First-principles data

When InGa3SbAs3 (Amm2) (at 1 GPa) is calculated with M06, the calculated energy gap is 1.17 eV. We ran SCAN on GaAlBAs3 (P3m1) (+3% biaxial strain in the (0001) plane) and found that its calculated energy gap is 0.31 eV. When FeNi4 (I4/m) is calculated with DFT-PBEsol, the calculated energy gap is 0.00 eV. We ran HISS on ZnAl4As4S (R3m) (+0.8% biaxial strain in the (0001) plane) and found that its calculated energy gap is 2.47 eV. When InAlO3 (R3c) is calculated with DFT-PBEsol, the calculated energy gap is 2.40 eV. We ran DFT-PBEsol on Lu6TeO12 (R-3) (on the lattice of Y6TeO12) and found that its calculated energy gap is 2.42 eV. When Hf2Mn3Fe (R-3m) (+2% uniaxial strain along [0001]) is calculated with optB86b-vdW, the calculated energy gap is 0.00 eV. We ran HISS on GdPb3 (R-3m) and found that its calculated energy gap is 0.00 eV. When SrAg4 (I4/mmm) is calculated with HSE12, the calculated energy gap is 0.00 eV. We ran r²SCAN+D3(BJ) on Mg2HgZn2O5 (R3m) (at 3 GPa) and found that its calculated energy gap is 0.30 eV. When MoPt2Cu (P4/mmm) is calculated with DFT (LDA), the calculated energy gap is 0.00 eV. When γ-trisilicon tetranitride (Fd-3m) is calculated with DFT-HSE06, the calculated energy gap is 4.82 eV. Measurements on it find a band gap of 4.8 eV (c (cubic)). When CsSnH (Ama2) (+0.75% shear strain between [010] and [100]) is calculated with evGW@r²SCAN, the calculated energy gap is 1.72 eV. We ran optB88-vdW on AgInRuH6 (P312) and found that its calculated energy gap is 0.50 eV. When GeHfO3 (P2_1/m) is calculated with DFT-PBEsol, the calculated energy gap is 2.42 eV. When InB3Sb4 (Cm) is calculated with HISS (remark: doubtful), the calculated energy gap is 0.26 eV. We ran DFT (LDA) on cubic cadmium(II) telluride (at 1 GPa) and found that its calculated energy gap is 0.71 eV. Experiment gives CdTe (F-43m) at ambient pressure a band gap of 1.45 eV (298 K). When EuPdGe3 (I4mm) (on the lattice of EuNiGe3) is calculated with PBEsol+U+SOC, the calculated energy gap is 0.00 eV. We ran BLYP on Ca2Zn3O5 (R-3m) and found that its calculated energy gap is 2.41 eV. When Pb4Cd2S3Se3 (C2/m) is calculated with GW (G₀W₀@r²SCAN), the calculated energy gap is 1.02 eV. We ran DFT (LDA) on Mg2Cd3Te5 (R3m) (-2% biaxial strain in the (10-10) plane) and found that its calculated energy gap is 0.95 eV. Experimentally, Cd0.6Mg0.4Te (alloy, F-43m) has a band gap of 2.35 eV (film, 5 K). When lead hafnium oxide (R3m) (at 5 GPa) is calculated with DFT-HSE06, the calculated energy gap is 4.08 eV. Experiment gives PbHfO3 (perovskite, Pbam) at ambient pressure a band gap of 3.4 eV (optical measurement). We ran HSE03 on CaLaTeSe (R3m) and found that its calculated energy gap is 0.00 eV. We ran DFT-r2SCAN on Cs2MnF5 (P4/mmm) and found that its calculated energy gap is 1.74 eV. We ran SCAN+rVV10 on MoW3 (Immm) (-1% biaxial strain in the (010) plane) and found that its calculated energy gap is 0.00 eV. We ran DD-PBE0 on wurtzite MgTe (P63mc) and found that its calculated energy gap is 3.68 eV. Experiment gives it a band gap of 3.49 eV (β, wurtzite, direct). When Sn3GeS4 (Pm) (on the lattice of Sn3GeSe4) is calculated with DFT-HSE06, the calculated energy gap is 1.87 eV. In experiments on Ge0.25Sn0.75S (Pnma), the band gap is 1.27 eV (nanostructure, diffuse reflectance). When RbKI2O6 (Pm) is calculated with vdW-DF3-opt2, the calculated energy gap is 2.09 eV. When SrAl2S4 (I422) (-1.6% biaxial strain in the (110) plane) is calculated with DFT-HSE06, the calculated energy gap is 4.93 eV. We ran optB88-vdW on La6MoO12 (R-3) (+0.75% biaxial strain in the (10-10) plane) and found that its calculated energy gap is 2.50 eV. We ran GW (G₀W₀@PBE) on CdZn2S3 (I-4m2) (-1.5% biaxial strain in the (001) plane) and found that its calculated energy gap is 2.60 eV. When TiTaSe (P4/nmm) is calculated with r²SCAN+D3(BJ)-ATM, the calculated energy gap is 0.00 eV.